When FeCo (Pm-3m) is measured, the ordered moment is 2.9 μB (for Fe) and the saturation magnetisation is 2.433 T (wairauite).
Q: What does r2SCAN+rVV10 give for B2 FeCo in Pm-3m?
A: The max. atomic moment is 3.08 Bohr magnetons, the magnetic polarization J is 2.48 T, the spin polarization ratio at the Fermi energy (absolute value) is 19 % and the magnetic energy difference ΔE = E_other − E_FM (lowest-energy other order) is 340 meV per magnetic atom.

Q: What does r2SCAN+rVV10 give for V2B3 in Cmcm?
A: The calculated VBM–CBM gap is 0.00 eV.

Q: What does r2SCANh give for MnGaSi in No. 139?
A: The calculated density is 6.48 g/cm³ and the E_hull (compound itself excluded from the hull) is 244 meV per atom.

Task: estimate the r²SCAN result for the (210) Ba5Bi2O2 surface in No. 123.
Answer: surface formation energy 0.49 J m-2

Task: estimate the r2SCAN+U result for the (01-12) Mn3WO6 surface in No. 148 (on: cation) (remark: with the H2O split).
Answer: E_ads (H2O, metal/metalloid ion site) -1.75 eV and adsorption energy difference (H2O minus NH3) at a metal or metalloid cation site -0.48 eV

Task: estimate the GGA-PBEsol result for Y12Cu5Sb in No. 71.
Answer: modulus of rigidity (G) 23 GPa and tensile modulus 61 GPa

Task: estimate the r²SCAN result for a neutral C vacancy in Ta3NbC4 in Pm-3m (C-rich).
Answer: E_f 0.30 eV

Task: estimate the r²SCAN result for the (10-10) AuTa11N12 surface in No. 155.
Answer: surface formation energy 2.01 J m-2

Q: What does HSE give for Bi8SnGe7Se20 in No. 156?
A: The calculated VBM–CBM gap is 0.77 eV.

Task: estimate the r²SCAN result for Ba2UO2(PO4)2 in No. 12.
Answer: formation enthalpy -3.10 eV per atom

Task: estimate the r2SCAN+rVV10 result for MgSbS2Cl in No. 12.
Answer: modulus of rigidity (G) 26 GPa and tensile modulus 65 GPa

Q: What does r2SCAN+rVV10 give for the (001) Hf2Se surface in No. 129?
A: The WF is 3.76 eV.

Task: estimate the r²SCAN result for the (114) Hf3Rh4Si4 surface in No. 71.
Answer: WF 4.25 eV

Q: What does r²SCAN give for ZrTa2C in Cmmm?
A: The average volume per atom is 16.3 Å³ per atom.

In experiments on CuAlO2 (R-3m), the bulk modulus is 200 GPa (high-pressure X-ray diffraction).
Task: estimate the r²SCAN result for 2H-CuAlO2 in No. 194.
Answer: bulk elastic modulus 188 GPa

Task: estimate the r²SCAN result for Sr2VO(PO4)2 in No. 9 (remark: the magnetic order is undecided).
Answer: magnetization M 0.07 Bohr magnetons per atom

Experimentally, SmScSi (I4/mmm) has a volume of 23.48 Å³/atom (diffraction).
Task: estimate the r²SCAN result for SmScSi in No. 139.
Answer: average volume per atom 23.8 Å³ per atom

Task: estimate the r²SCAN result for a Va_N^0 center in KVN2 in No. 61 (N-rich).
Answer: E_f 2.50 eV

Q: What does r²SCAN give for Zr3Bi in No. 82?
A: The average formation energy E_f for a vacancy set is 1.72 eV.

Q: What does a hydrogen-like model (on r2SCAN's band mass) give for interstitial Cl in PdGe64 in R-3m (remark: a hydrogen-like estimate)?
A: The defect donor level below the conduction band edge is 0.00 eV and the energy separation between the deepest defect level and the nearest band edge is 0.00 eV.

Q: What does r²SCAN give for the (111) Sr17Cu18AuP18 surface in No. 5?
A: The surface formation energy is 0.90 J m-2.

Task: estimate the r²SCAN result for Ba3Pt2Zn in No. 62.
Answer: formation enthalpy -0.70 eV per atom

Q: What does r2SCAN, against HSE06's band edges give for an Ag_Zr center in monoclinic ZrO2 in No. 14?
A: The defect donor level below the conduction band edge is 4.23 eV, the energy of the defect's acceptor level (E_VBM = 0) is 1.10 eV and the energy separation between the deepest defect level and the nearest band edge is 2.27 eV.

Q: What does r²SCAN give for PtAg2Se in No. 63?
A: The formation enthalpy is -0.11 eV per atom.

Task: estimate the r2SCAN+rVV10 result for the (02-21) Pd3Te8 surface in No. 148.
Answer: WF 4.83 eV

Q: What does DD-RSH-CAM with spin-orbit coupling give for Ba4VN4 in P-1?
A: The calculated difference between the lowest direct and fundamental band gaps (E_dir − E_g) in DD-RSH-CAM is 0.09 eV.

Q: What does r2SCAN+U give for Sr16FeSc7W8O48 in P-1?
A: The formation enthalpy is -3.12 eV per atom.

Q: What does r²SCAN give for the (310) surface of Y16Zn7PdS32 in P-43m?
A: The surface formation energy is 0.68 J m-2.

Task: estimate the r2SCAN+U result for Sr7Cu8FeO16 in No. 42 (remark: the magnetic order is undecided).
Answer: magnetization M 0.12 Bohr magnetons per atom

Task: estimate the r²SCAN result for InCl3 in No. 12.
Answer: modulus of rigidity (G) 6 GPa and tensile modulus 16 GPa

Task: estimate the r2SCAN+rVV10 result for Na24Er7YBr48 in P-1.
Answer: bulk elastic modulus 22 GPa

Task: estimate the r²SCAN result for ScAl2CON in No. 186.
Answer: bulk elastic modulus 193 GPa